DFT results

Compound & Space group & Case & measured & Functional & Remark & Refractive index & Birefringence \\
\hline
K2CrO4 & Pnma & - & refractive index = 1.722 (tarapacaite, α, orthorhombic, single crystal, at 589 nm) & r²SCAN+D3 & of the electrons alone, at long wavelengths & 1.65 & 0.0180 \\
orthorhombic caesium lead bromide & - & on the r2SCAN+rVV10 structure & - & r²SCAN+rVV10 with independent particles and HSE06's gap, at 589 nm & - & 2.18 & 0.0653 \\
NiTa2O6 & P42/mnm & on the r2SCAN structure & - & HSE & on the structure from r²SCAN, of the electrons alone, at long wavelengths & 2.20 & 0.101 \\
aluminium arsenide & - & on the r2SCAN structure & refractive index = 2.95 (at 850 nm) & r²SCAN with independent particles and G0W0's gap, at long wavelengths & - & 2.77 & 0.000 \\
alpha-Bi2O2(SeO3) & Aem2 & - & - & HSE06+D3 & of the electrons alone, at long wavelengths & 2.12 & 0.106 \\
zirconium(IV) silicate & I41/amd & on the r2SCAN+D4 structure & refractive index = 1.923 (zircon, at 589 nm, approximate), size of the birefringence = 0.058 (zircon, normal (not metamict) type) & r²SCAN & of the electrons alone, at long wavelengths & 1.97 & 0.0508 \\
cadmoindite (cadmium thioindate) & - & on the r2SCAN+D4 structure & refractive index = 2.55 & r²SCAN & of the electrons alone, at long wavelengths & 2.52 & 0.000 \\
1T-ZrS2 & P-3m1 & - & refractive index = 3.14 (in the basal plane) & HSE & of the electrons alone, at long wavelengths & 2.50 & 0.931 \\
rock-salt potassium bromide & Fm-3m & on the r2SCAN+rVV10 structure & refractive index = 1.56 (at 632 nm) & r²SCAN+rVV10 with independent particles and G0W0's gap, at 589 nm & - & 1.55 & 0.000 \\
dipotassium dimolybdate & P-1 & - & - & B3LYP & of the electrons alone, at long wavelengths & 1.70 & 0.186 \\
Bi3FeMo2O12 & C2/c & - & - & HSE & of the electrons alone, at long wavelengths & 2.22 & 0.0987 \\
trinickel diborate kotoite & - & on the r2SCAN+U structure & - & HSE & on the structure from r²SCAN+U, of the electrons alone, at long wavelengths & 1.90 & 0.0561 \\
orthorhombic bismuth orthoniobate & - & - & - & PBE0 & of the electrons alone, at long wavelengths & 2.25 & 0.0563 \\
tetragonal potassium azide & - & - & size of the birefringence = 0.14 (at 589 nm, approximate value) & revPBE & of the electrons alone, at long wavelengths & 1.52 & 0.209 \\
green phase BaTm2CuO5 & - & on the r2SCAN+rVV10 structure & - & HSE & on the structure from r²SCAN+rVV10, of the electrons alone, at long wavelengths & 2.05 & 0.0540 \\
InBr & Cmcm & - & - & HSE06+D3 & of the electrons alone, at long wavelengths & 2.70 & 0.350 \\
barium lithium fluoride & Pm-3m & on the r2SCAN structure & refractive index = 1.544 (powder, at 589 nm, grain immersion) & r²SCAN with independent particles and G0W0's gap, at long wavelengths & - & 1.51 & 0.000 \\
BaHo2ZnO5 & Pnma & on the r2SCAN+rVV10 structure & - & r²SCAN & of the electrons alone, at long wavelengths & 2.05 & 0.0202 \\
β-gallium monosulfide & - & - & refractive index = 2.715 (at 633 nm) & revPBE+D3 & of the electrons alone, at long wavelengths & 2.58 & 0.232 \\
Ba5Ta4O15 & P-3m1 & - & - & HSEsol & of the electrons alone, at long wavelengths & 2.06 & 0.101 \\
β-lithium metagallate & - & - & refractive index = 1.7835 (single crystal, at 470 nm, middle principal value) & HSE06+D3 & of the electrons alone, at long wavelengths & 1.73 & 0.0280 \\
erbium ferrite & Pnma & - & - & PBEsol+U & of the electrons alone, at long wavelengths, on the crystal relaxed again in that, with a U of 3.5 eV on Fe & 2.53 & 0.0878 \\
gallium monoarsenide & - & - & refractive index = 3.5 & DFT-LDA & of the electrons alone, at long wavelengths & 3.74 & 0.000 \\
dolomite (calcium magnesium dicarbonate) & - & on the r2SCAN+D4 structure & refractive index = 1.61 (dolomite, powder, mean index), size of the birefringence = 0.179 (dolomite, at 589 nm) & r²SCAN & of the electrons alone, at long wavelengths & 1.63 & 0.172 \\
sanbornite (barium disilicate) & - & - & refractive index = 1.617 (sanbornite (β, orthorhombic), at 589 nm, single value for biaxial crystal) & r²SCAN0 & of the electrons alone, at long wavelengths & 1.58 & 0.0242 \\
cubic cobaltous oxide & Fm-3m & on the r2SCAN+U structure & refractive index = 2.33 (B1, at 589 nm) & r²SCAN+U with independent particles and G0W0's gap, at 589 nm & - & 2.47 & 0.0551 \\
X2-yttrium oxyorthosilicate & - & - & refractive index = 1.8 (at 420 nm, at emission peak wavelength) & HSE06+D3 & of the electrons alone, at long wavelengths & 1.78 & 0.0241 \\
zirconium(IV) oxide & P42/nmc & on the r2SCAN+D4 structure & ZrO2 (baddeleyite, P21/c): size of the birefringence = 0.07 (greatest minus least index); ZrO2 (tetragonal, P42/nmc): refractive index = 2.05 (film, visible region, approximate) & r²SCAN & of the electrons alone, at long wavelengths & 2.25 & 0.128 \\
rock-salt barium monoselenide & Fm-3m & - & refractive index = 2.268 (cubic, at 589 nm, 298 K) & HSEsol & of the electrons alone, at long wavelengths & 2.19 & 0.000 \\
BaNd2ZnO5 & I4/mcm & - & - & DFT-LDA & of the electrons alone, at long wavelengths & 2.21 & 0.0268 \\
scheelite-type calcium molybdenum oxide & - & - & refractive index = 1.974 (powellite, tetragonal, at 589 nm), size of the birefringence = 0.011 (powellite, at 589 nm) & r²SCAN & of the electrons alone, at long wavelengths & 1.93 & 0.00282 \\
langasite-type strontium tantalum gallium silicate & - & - & - & PBE0 & of the electrons alone, at long wavelengths & 1.76 & 0.0488 \\